Computed values

Task: estimate the DFT (PBEsol) result for B2 TiCo.
Answer: net magnetic moment 0.35 μB per atom

Task: estimate the r2SCAN meta-GGA result for the MnPt₇Si₂(100) surface (I4/mmm, tetragonal) (3.9 Å thick film) (remark: not the ground state).
Answer: net magnetic moment 0.50 μB per atom

Q: What does r2SCAN meta-GGA give for the (110) surface of Co2PdNi2 (I4/mmm) (5.4 Å film)?
A: The net magnetic moment is 1.19 μB per atom.

Q: What does HSE06 hybrid DFT give for the (100) surface of FePd2Cu (I4/mmm) (5.8 Å film) (remark: doubtful: the cells may be in different spin or electronic states, so their differences needn't come from the stated change)?
A: The net magnetic moment is 0.97 μB per atom.

Q: What does r2SCAN meta-GGA give for the Mg₅MnPt₆(001) surface (Immm, orthorhombic) (6.2 Å thick film)?
A: The net magnetic moment is 0.40 μB per atom.

Task: estimate the BEEF-vdW result for the (110) surface of Ti5NbCo4 (P4/mmm) (6.3 Å film).
Answer: net magnetic moment 0.05 μB per atom

Q: What does PBEsol+SOC give for the Co₄Pt₄Ni(100) surface (I4/mmm, tetragonal) (7.9 Å thick film)?
A: The net magnetic moment is 1.05 μB per atom.

Task: estimate the r2SCAN+rVV10 result for Fe2CoPt3 (P2/m).
Answer: net magnetic moment 1.62 μB per atom

Q: What does HSE06 hybrid DFT give for the TbRh₂Ge₂(100) surface (I4/mmm, tetragonal) (6.1 Å thick film)?
A: The net magnetic moment is 1.26 μB per atom.

Task: estimate the DFT-LDA result for PdFeOTe (P4/nmm).
Answer: net magnetic moment 0.71 μB per atom

Task: estimate the r2SCAN meta-GGA result for the (311) surface of Cr (Im-3m) (3.8 Å film) (remark: doubtful).
Answer: net magnetic moment 0.53 μB per atom

Task: estimate the DFT (PBEsol) result for the Co₂Ni₃Al₂(100) surface (C2/m, monoclinic) (7.5 Å thick film).
Answer: net magnetic moment 0.49 μB per atom

Q: What does HISS give for GdSbO₄ (P2/c, monoclinic)?
A: The net magnetic moment is 1.17 μB per atom.

Q: What does r2SCAN+rVV10 give for the double perovskite La₂NiRuO₆(010) surface (11.3 Å thick film)?
A: The net magnetic moment is 0.40 μB per atom.

Task: estimate the PBEsol+D3(BJ) result for the NpAsS(100) surface (P4/nmm, tetragonal) (7.6 Å thick film).
Answer: net magnetic moment 1.26 μB per atom

Q: What does rVV10 give for TaVSn2Se8 (P-1)?
A: The net magnetic moment is 0.11 μB per atom.

Q: What does DFT-LDA give for the CrIr₂Rh(100) surface (Ama2, orthorhombic) (8.5 Å thick film) (remark: doubtful)?
A: The net magnetic moment is 0.13 μB per atom.

Q: What does DFT (PBEsol) give for Co₂AlSi (P2₁, monoclinic)?
A: The net magnetic moment is 0.22 μB per atom.

Task: estimate the r2SCAN meta-GGA result for the Co₃NiSiGe(100) surface (Pmn2₁, orthorhombic) (5.5 Å thick film).
Answer: net magnetic moment 0.83 μB per atom

Task: estimate the HSE06 hybrid DFT result for the manganese gallate(110) surface (C2/m, monoclinic) (14.3 Å thick film) (remark: not the ground state).
Answer: net magnetic moment 0.71 μB per atom

Task: estimate the DFT-LDA result for Mg₃CoF₈ (C2/m, monoclinic).
Answer: net magnetic moment 0.25 μB per atom

Q: What does MS-PBEl give for DyCu2Si2 (I4/mmm)?
A: The net magnetic moment is 0.94 μB per atom.

Q: What does HSE06 hybrid DFT give for the Fe₈Pt(100) surface (I4/mmm, tetragonal) (8.6 Å thick film)?
A: The net magnetic moment is 2.72 μB per atom.

Task: estimate the r2SCAN meta-GGA result for the VNiGe(010) surface (Pnma, orthorhombic) (5.4 Å thick film).
Answer: net magnetic moment 0.73 μB per atom

Task: estimate the DFT (PBEsol) result for the MnFe₃PtNi₃(110) surface (P4mm, tetragonal) (5.5 Å thick film).
Answer: net magnetic moment 1.83 μB per atom

Q: What does HSE06 hybrid DFT give for Nb8Mn3Fe5 (Pm-3m)?
A: The net magnetic moment is 0.62 μB per atom.

Task: estimate the DFT-LDA result for MnAu₈Cu₂ (C2/m, monoclinic).
Answer: net magnetic moment 0.37 μB per atom

Task: estimate the HSE06 hybrid DFT result for the (110) surface of Fr3FeF6 (Fm-3m) (10.1 Å film).
Answer: net magnetic moment 0.50 μB per atom

Task: estimate the r2SCAN meta-GGA result for the diiron silicide(101̄0) surface (P6̄2m, hexagonal) (11.1 Å thick film).
Answer: net magnetic moment 1.49 μB per atom

Q: What does HSE06 hybrid DFT give for MnCoB₂ (Pmc2₁, orthorhombic)?
A: The net magnetic moment is 0.99 μB per atom.
Experimentally, Co0.5Mn0.5B (alloy, Pnma) has a saturation moment per atom of 0.4245 μB (VSM).

Q: What does DFT (PBEsol) give for manganese aluminum (P4/mmm, tetragonal)?
A: The net magnetic moment is 1.13 μB per atom.

Q: What does DFT (PBEsol) give for BaMnP₂Se₈ (P3̄, trigonal)?
A: The net magnetic moment is 0.25 μB per atom.